Simulation summary

PBEsol run on Nb10Mo (space group C2/m), at 6 GPa finished: near-Fermi-level density of states (DOS, window half-width ≈ 0.4 eV) = 1.230 states/eV per atom
r²SCAN+rVV10+SOC run on ZrP12 (space group Fm-3m) finished: mean atomic volume = 19.2 Å³ per atom
r²SCAN run on Zr3Au2In (space group P4/mmm) finished: mean atomic volume = 20.4 Å³ per atom
LDA run on Cu2MnGa (space group Fm-3m), parallel magnetic moments (remark: doubtful) finished: magnetic moment = 0.80 Bohr magnetons per atom
SCAN run on TiTa2Se4 (space group C2/m) (remark: doubtful: it includes the strain energy of another functional's geometry) finished: ΔH_f = -0.95 eV/atom
r²SCAN run on CrRuP (space group Pnma) finished: lattice parameter a = 6.177 Å, b = 3.773 Å, lattice parameter c = 6.889 Å, crystal density = 7.613 g cm⁻³, average nearest-neighbor distance = 2.374 Å, minimum distance from Cr to its nearest neighbors = 2.542 Å
r²SCAN+SOC run on Ba2Nb5O9 (space group P4/mmm), (001)-plane biaxial strain: +3% finished: near-Fermi-level density of states (DOS, window half-width ≈ 0.4 eV) = 0.196 states/eV per atom, strain energy E_s = 29.86 meV per atom, direction-averaged in-plane stress σ_ip (positive for tension) = 11.16 GPa
HSE06 run on Ti2GaN (space group P63/mmc), +2.25% uniaxial strain along [0001] finished: near-Fermi-level density of states (DOS, window half-width ≈ 0.2 eV) = 0.298 states/eV per atom, strain energy E_s = 4.889 meV per atom, σ (uniaxial, tension positive) = 5.833 GPa
PBEsol run on Cs4Hg4Tl4BiSb3 (space group R3m), constrained to the Cs4Na4Tl4BiSb3 lattice finished: near-Fermi-level density of states (DOS, window half-width ≈ 0.4 eV) = 0.442 states/eV per atom
PBEsol run on Pt3AlNi4 (space group Pmm2) finished: magnetic moment = 0.33 Bohr magnetons per atom
r²SCAN50 run on InGaAl8As4P6 (space group Pm), (001)-plane biaxial strain: +0.75% finished: theoretical band gap = 4.28 eV
HSE06 run on Zr4C3 (space group R-3m) finished: near-Fermi-level density of states (DOS, window half-width ≈ 0.2 eV) = 0.269 states/eV per atom
SevenNet-0 (machine-learned potential) run on HgMg2Zn2STe4 (space group P1) (remark: without LO-TO splitting) finished: highest-frequency Γ mode without LO–TO splitting = 318 cm^-1
HSE06 run on SrLa2SnO6 (space group R3) (remark: doubtful) finished: hole eff. mass (directional harmonic avg.) = 1.673 m_e
PBEsol+D3 run on wurtzite ZnTe (space group P63mc), +3% biaxial strain in the (11-20) plane finished: mean atomic volume = 29.1 Å³ per atom; vs measured: unstrained ZnTe (P63mc): volume 27.59 Å³/atom (diffraction)
r²SCAN run on MgMnIrPt (space group F-43m) (remark: not the ground state) finished: compression modulus = 167 GPa
LDA run on MnFe2PtNi2 (space group P4mm) (remark: doubtful) finished: near-Fermi-level density of states (DOS, window half-width ≈ 0.4 eV) = 1.194 states/eV per atom, maximum spin magnetic moment on a single atom = 2.546 μB
r²SCAN+rVV10 run on IrNi4 (space group I4/mmm) (remark: doubtful) finished: mean atomic volume = 11.4 Å³ per atom
BEEF-vdW run on Y2Ni3AlGe4 (space group P-4m2) (remark: doubtful: it includes the strain energy of another functional's geometry) finished: ΔH_f = -0.63 eV/atom
CHGNet 0.3.0 (machine-learned potential) run on spinel cadmium aluminate, at 4 GPa finished: mean atomic volume = 10.6 Å³ per atom
r²SCAN+SOC run on WGa8 (space group I4/mmm) finished: theoretical band gap = 0.00 eV
PBEsol run on TiCo4Ni (space group F-43m) finished: mean atomic volume = 11.4 Å³ per atom
HSE06 run on U3Si (space group Pm-3m) (remark: doubtful: it includes the strain energy of another functional's geometry) finished: ΔE relative to Fmmm = 40.39 meV per atom
OFR2 run on HfMnRhCo (space group F-43m) finished: magnetic moment = 1.26 Bohr magnetons per atom